Calculated properties

Crystal, Space group, System, Theory, Remark, Result, experiment
SrZrSi₂O₇, "C2, no. 5", +2% biaxial strain in the (001) plane, PBEsol, -, "energy relative to the unstrained cell 6.305 meV/atom; mean in-plane stress, positive in tension 3.926 GPa", -
CsK₂Br₃, "Immm, no. 71", -, HSE06+BSE, -, binding energy of the lowest direct exciton 0.859 eV; energy of the lowest bright exciton 4.583 eV; refractive index at 589 nm with excitons 1.784, -
ordered Mg₀.₅Cd₀.₂₅Zn₀.₂₅Te, "P4̄m2, no. 115", +1% biaxial strain in the (110) plane, PET-OMAD-S (machine-learned potential), -, volume 32.4 Å³ per atom, -
TiAg₂, "P4/nmm, no. 129", -, PET-MAD-S 1.6 (machine-learned potential), without LO-TO splitting, highest zone-center phonon frequency 316 cm⁻¹, -
PbBrI, "R3̄m, no. 166", at 2 GPa, rVV10, -, calculated band gap 1.73 eV, -
B2 rhodium aluminide, "Pm3̄m, no. 221", -2% biaxial strain in the (111) plane, PBEsol+DMFT, -, largest lasting moment of a d shell in the paramagnet 0.038 μB; largest instantaneous moment of a d shell 1.113 μB; mass enhancement of the quasiparticles 1.065, -
V₄CrFe, "P4/mmm, no. 123", +1% biaxial strain in the (001) plane, r2SCAN, -, volume 12.4 Å³ per atom, -
AlSeF, "C2/m, no. 12", -, rVV10, -, volume 19.7 Å³ per atom, -
B₂NP, "R3m, no. 160", +0.75% biaxial strain in the (0001) plane, HISS, -, "calculated smallest direct gap 2.983 eV; energy relative to the unstrained cell 1.761 meV/atom; mean in-plane stress, positive in tension 4.347 GPa", -
IrPt₂Cu, "Pmmm, no. 47", -, vdW-DF-cx, -, formation energy 0.02 eV per atom, -
CdAlInGeSbAs₃, "P1, no. 1", -, PET-OMat-S (machine-learned potential), -, shear modulus (Hill average) 26.36 GPa; Young's modulus (Hill average) 67.28 GPa; highest zone-centre vibration of the computed cell 321.3 cm⁻¹; energy of mixing from CdIn2GeSbAs3 and CdAl2GeSbAs3 in the Cm structure -0.943 meV/atom; Poisson's ratio (Hill average) 0.276; longitudinal speed of sound in a polycrystal 4.124 km/s, -
ZrIn₃, "I4/mmm, no. 139", +1.2% biaxial strain in the (001) plane, LDA, -, volume 21.3 Å³ per atom, -
tungstenite (tungsten(IV) sulfide), "P6₃/mmc, no. 194", +2% biaxial strain in the (0001) plane, rev-vdW-DF2, -, calculated smallest direct gap 1.554 eV, "unstrained WS2 (P63/mmc): smallest direct gap 2.0 eV (300 K, A exciton transition energy, exciton binding not added)"
NaAlSnO4, I-4, -, MACE-MPA-0 (machine-learned potential), -, bulk modulus 42 GPa, -
HfTi₂V₆Mn₃, "Immm, no. 71", -2.4% biaxial strain in the (001) plane, r2SCAN, without LO-TO splitting, highest zone-center phonon frequency 316 cm⁻¹, -
ordered Na₀.₅Li₀.₅NbO₂, "P6̄m2, no. 187", 2 + 2 superlattice, PBEsol, -, volume 10.1 Å³ per atom, -
ordered Sc₀.₂₅Ga₀.₅Al₀.₂₅N, "Amm2, no. 38", "+1.5% uniaxial strain along [100], other dimensions held", LDA, -, calculated smallest direct gap 2.674 eV, -
TiZnBi, "I4/mmm, no. 139", -, LDA, -, density of states within about 0.2 eV of the Fermi level 0.645 states/eV per atom, -
Cs2PtF4Cl2, I4/mmm, -1% uniaxial strain along [001], PBEsol, -, static dielectric constant 7.1, -
BeCu₂PbTe₄, "I4̄, no. 82", -, r2SCAN, -, volume 27.9 Å³ per atom, -
ordered Ba₀.₅Ca₀.₅AgAs, "P3̄m1, no. 164", "+2% biaxial strain in the (11-20) plane, other dimensions held", PBEsol, -, "energy relative to the unstrained cell 6.997 meV/atom; mean in-plane stress, positive in tension 2.329 GPa", -
ordered In₀.₆Al₀.₄As₀.₂Sb₀.₈, "R3m, no. 160", "-1.5% biaxial strain in the (0001) plane, other dimensions held", SevenNet-l3i5 (machine-learned potential), without LO-TO splitting, highest zone-center phonon frequency 333 cm⁻¹, -
Cu₂Bi₂O₂SSe, "P4mm, no. 99", +1.2% uniaxial strain along [001], LDA, -, calculated smallest direct gap 0.403 eV, "unstrained BiCuOS0.5Se0.5 (alloy, P4/nmm): band gap 0.89 eV (infrared diffuse reflectance)"
TaNb, P21/m, -, r2SCAN, -, lattice constant a 2.866 Å; lattice constant b 4.657 Å; lattice constant c 5.492 Å; density 12.61 g/cm³; mean distance to the nearest neighbour 2.832 Å; β of the conventional cell 100.3 °, -